| formula | space group | system | functional | remark | result | measured |
|---|---|---|---|---|---|---|
| AsSBr | P21/m | - | rVV10 | - | E_f -0.48 eV per atom | - |
| TiCuAl | I4mm | neutral Cu vacancy (VCu), 27-atom host supercell | vdW-DF-C09 | - | D(E) averaged from about 0.4 eV below to about 0.4 eV above EF 0.760 states/eV per atom | - |
| SrPbCdO2Cl2 | Cm | neutral Pb-on-Cd antisite, 28-atom cell | BEEF-vdW | - | computed widest gap in the density of states around EF 2.631 eV; computed energy gap between occupied and unoccupied states 2.631 eV | - |
| ZrTi3Te8 | - | neutral Ti vacancy in a sheet, 36-atom cell | HISS | - | computed energy gap between occupied and unoccupied states 0.000 eV | - |
| MgVF6 | R-3 | neutral V-on-Mg antisite, 32-atom cell | DFT-r2SCAN | - | average outward movement of the atoms coordinating the defect site -0.068 Å; largest displacement magnitude among host-lattice atoms 0.097 Å | - |
| AgNCO | R-3 | B-for-N substitution (BN), sublattice concentration 1/12 | DFT-PBEsol | doubtful: the cell isn't fully relaxed | substitutional energy 0.46 eV | - |
| ZrRhNiIn | F-43m | neutral Zr vacancy, 32-atom cell | DFT-r2SCAN | - | D(E) averaged from about 0.4 eV below to about 0.4 eV above EF 0.743 states/eV per atom | - |
| Li2RaGeSe4 | I-42m | - | PET-MAD-S 1.6 (machine-learned potential) | - | V/N 27.4 Å³/atom | - |
| Au2Ag2SnBi | I4mm | - | SG4 | doubtful: it includes the strain energy of another functional's geometry | E_f -0.08 eV per atom | - |
| orthorhombic FeSi2 | - | W-for-Fe substitution (WFe) (site 2 of 2), sublattice concentration 1/8 | HISS+SOC | - | computed widest gap in the density of states around EF 1.211 eV; computed energy gap between occupied and unoccupied states 1.211 eV | undoped FeSi2 (β, Cmce): band gap = 0.87 eV (pseudo-direct, approximate) |
| MgCu2SnTe4 | P-42m | - | DFT-r2SCAN | - | cell parameter a 6.220 Å; c-axis lattice parameter 6.196 Å | - |
| ZrTi3C2S2 | P3m1 | neutral C vacancy (VC) (next to 6 Ti), 32-atom host supercell | DFT-HSE06 | - | D(E) averaged from about 0.4 eV below to about 0.4 eV above EF 0.348 states/eV per atom | - |
| MnFeCo2 | I-4m2 | - | MEAM (force field) | - | Voigt–Reuss–Hill shear modulus 66.00 GPa; VRH Young's modulus 177.7 GPa; second-order elastic constant C11 250.4 GPa; second-order elastic constant C12 173.2 GPa; second-order elastic constant C13 163.4 GPa; second-order elastic constant C33 238.7 GPa | - |
| Ta4ZnGaC2 (11-20) surface | P-6m2 | film thickness 6.2 Å | DFT-r2SCAN | - | workfunction 3.72 eV | - |
| Zn3WN4 | Pmn21 | Ta substituting for W, 1 in 4 | DFT (LDA) | - | computed widest gap in the density of states around EF 2.602 eV; computed energy gap between occupied and unoccupied states 0.000 eV | undoped Zn3WN4 (Pmn21): band gap = 4.0 eV (powder, diffuse reflectance) |
| Rb2TiBr4Cl2 | I4/mmm | - | PET-OMat-S+D3(BJ) (machine-learned potential) | - | E_f -1.88 eV per atom | - |
| ZrTiAs2Te2 | Imm2 | (100) surface, 3.6 Å film | DFT-HSE06 | - | computed electronic band gap 0.42 eV | - |
| Be12Nb | I4/mmm | neutral Be vacancy (VBe) (10-fold site), 52-atom host supercell | DFT-PBEsol | - | D(E) averaged from about 0.4 eV below to about 0.4 eV above EF 0.215 states/eV per atom | - |
| In2PbF4 | I4/mmm | 2D sheet, 1L nanosheet | DFT (LDA) | - | cleaving energy 0.49 J m⁻² | - |
| Fe2Ir (110) surface | C2/m | film thickness 10.5 Å | DFT-r2SCAN | - | magnetic moment 2.33 μB/atom | - |
| L12 NbRh3 | - | - | PBEsol+DMFT | - | largest screened d-shell local moment in the paramagnetic phase 0.064 Bohr magnetons; instantaneous d-shell moment (maximum over sites) 1.704 Bohr magnetons; mass enhancement m*/m 1.148 | - |
| Ti3Ta3GeSi2 | P-62m | - | PET-MAD-S 1.6 (machine-learned potential) | - | second-order elastic constant C44 103.3 GPa; largest normal-mode wavenumber at the simulation cell's Brillouin-zone center 415.1 cm⁻¹; Poisson's ratio (Voigt–Reuss–Hill average) 0.268; polycrystalline longitudinal elastic wave velocity vl 5.425 km s⁻¹; vt (polycrystal) 3.055 km s⁻¹; θD from elastic constants 403.0 K | - |
| Fr2NbSeBr5 (100) surface | I4mm | film thickness 3.8 Å | DFT-HSE06 | - | computed Eg (direct) 2.640 eV | - |
| tetragonal scheelite BiVO4 | I41/a | Y substituting for V, 25% Y | DFT-HSE06 | - | doped-site bond distance d_avg, averaged over the 4 nearest neighbours 2.206 Å; relative change in volume per atom 5.734 % | - |
| K3CaHP2O8 | C2/m | neutral He interstitial defect (He_i), 30-atom supercell, referenced to the pure elements | DFT-PBEsol | - | defect formation enthalpy ΔHf 0.40 eV | - |
| Sr5N2Se2 | C2/m | - | SG4 | - | orientationally averaged effective hole mass (harmonic average) 1.436 m₀ | - |
| Ca2Pt4Zn3Ga | P-4m2 | neutral Zn vacancy (4-fold site), 30-atom cell, from the pure elements | AM05 | doubtful: it includes the strain energy of another functional's geometry | defect formation enthalpy ΔHf 1.71 eV | - |
| SrCaBi6 | P4/mmm | neutral Ca vacancy, 32-atom cell, from the pure elements | r2SCAN+SOC | doubtful | defect formation enthalpy ΔHf 2.06 eV | - |
| TiAu3Zn3 | R-3 | - | DFT-HSE06 | doubtful: it includes the strain energy of another functional's geometry | E_f -0.23 eV per atom | - |
| V2Pd | Fd-3m | neutral N interstitial defect (N_i), 24-atom host supercell | DFT-PBEsol | - | D(E) averaged from about 0.4 eV below to about 0.4 eV above EF 0.915 states/eV per atom | - |
| W3MoS5Te3 | Pm | neutral Te vacancy (VTe) (site 2 of 3), 24-atom supercell, referenced to the pure elements | rVV10 | - | defect formation enthalpy ΔHf 1.89 eV | - |
| K2HF | R-3m | - | SevenNet-0 (machine-learned potential) | without LO-TO splitting | highest-frequency Γ mode without LO–TO splitting 664 cm⁻¹ | - |